Within GGA-PBE, GeSiSn2 (Pmm2) (-2.25% uniaxial deformation along [100]) is found to have a volume per atom of 28.4 Å³ per atom.
Co3NiSi4 (R3) (+1.5% uniaxial deformation along [1-100]) was studied in GFN1-xTB (tight binding), where its volume per atom equals 11.7 Å³ per atom.
Within revPBE, Co3GePdSi3 (Pm) is found to have a volume per atom of 13.2 Å³ per atom.
PtOTe (P3m1) was studied in GGA-PBEsol, where its volume per atom equals 16.0 Å³ per atom.
stishovite (silicon dioxide) was studied in revPBE, where its volume per atom equals 8.3 Å³ per atom. Experimentally, it has a volume of 7.77 Å³/atom (diffraction).
CNNbTa (Cm) (-1.2% uniaxial deformation along [100]) was studied in PET-MAD-S 1.6 (machine-learned potential), where its volume per atom equals 11.1 Å³ per atom.
chalcopyrite copper aluminium diselenide was studied in GGA-PBE, where its volume per atom equals 22.5 Å³ per atom. In experiments on it, the volume is 21.54 Å³/atom (diffraction).
CuIO4 (I-42m) was studied in PBE+D3(BJ), where its volume per atom equals 14.2 Å³ per atom.